First-principles data

## monoclinic Ag (metallic silver) (space group C2/m, no. 12), -1.2% (001) biaxial strain
CHGNet 0.3.0 (machine-learned potential) results
remark: doubtful
cell volume per atom: 17.9 Å3/atom
measured: unstrained Ag (Fm-3m): volume = 17.06 Å³/atom (diffraction)

## monoclinic In4Ga2As3Sb3 (space group C2, no. 5)
r²SCAN results
cell volume per atom: 29.5 Å3/atom

## α-trilithium hexahydroaluminate, uniaxial [0001] strain of +1%
GGA-PBEsol results
cell volume per atom: 8.6 Å3/atom
measured: unstrained Li3AlH6 (R-3): volume = 8.94 Å³/atom (diffraction)

## trigonal Te2SeO9 (space group P-3m1, no. 164), 4 GPa
GGA-PBE results
cell volume per atom: 13.2 Å3/atom

## tetragonal bismuth(III) oxybromide, uniaxial [100] strain of -0.75%
rev-vdW-DF2 results
cell volume per atom: 21.2 Å3/atom
measured: unstrained BiOBr (P4/nmm): volume = 20.64 Å³/atom (diffraction)

## Ti2Nb3N5 (space group C2/m)
r²SCAN results
cell volume per atom: 10.2 Å3/atom

## orthorhombic ZrCr3N4 (space group Cmmm, no. 65)
GGA-PBE results
cell volume per atom: 9.9 Å3/atom

## HfVN2 (space group P-6m2), +2.4% biaxial strain in the (0001) plane
r²SCAN results
cell volume per atom: 10.4 Å3/atom

## rhombohedral CaLu2FeO6 (space group R-3, no. 148)
GGA-PBEsol results
cell volume per atom: 11.9 Å3/atom

## orthorhombic WMoSi4 (space group Cmmm, no. 65)
LDA results
cell volume per atom: 13.1 Å3/atom

## rhombohedral Hf3RuN4 (space group R-3m, no. 166)
vdW-DF-cx results
cell volume per atom: 11.0 Å3/atom

## tetragonal VW4Si10 (space group I4/mmm, no. 139), -1% (100) biaxial strain
GGA-PBE results
cell volume per atom: 13.3 Å3/atom